DFT results

* SrRu2GeO6 [P4/mmm], at 2 GPa: r²SCAN (remark: doubtful) net magnetic moment 0.39 μB per atom
* monoclinic MgCd4S3Se2 [Cm]: GGA-PBE mean distance from the Cd site to its first shell of neighbours 2.794 Å
* PbSi2C2Sn [P3m1]: rev-vdW-DF2 density of states within about 0.2 eV of the Fermi level 0.294 states/eV per atom
* hexagonal WReS4 [P-6m2], at 1 GPa: GGA-PBE density of states within about 0.2 eV of the Fermi level 0.495 states/eV per atom, spin polarisation near the Fermi level 28.65 %, largest spin moment on one atom 0.488 μB
* tetragonal ScAg2 [I4/mmm], +1.5% uniaxial strain along [110]: LDA density of states within about 0.2 eV of the Fermi level 0.439 states/eV per atom
* tetragonal niobium monoarsenide [I41md]: GGA-PBE volume 17.8 Å³ per atom [measured: volume = 17.39 Å³/atom (diffraction)]
* monoclinic W2NbCN2 [Pm]: GGA-PBE volume 11.3 Å³ per atom
* tetragonal ordered Ni3Ga0.5Al0.5 [P4/mmm], at 1.5 GPa: GGA-PBEsol lattice constant a 3.515 Å, lattice constant c 7.034 Å, density 8.578 g/cm³, mean distance to the nearest neighbour 2.484 Å
* hexagonal strontium digallide [P6/mmm], -1.5% uniaxial strain along [1-100]: r²SCAN mean transverse strain 0.225 %
* ScInSe2Te [R3m]: B3LYP theoretical band gap 1.20 eV
* orthorhombic SrCo3Ni2As3 [Cmcm]: GGA-PBE largest spin moment on one atom 0.000 μB
* α-trisilicon tetranitride [P31c]: GGA-PBE theoretical smallest direct gap 4.727 eV [measured: optical gap = 5.6 eV (powder, diffuse reflectance edge)]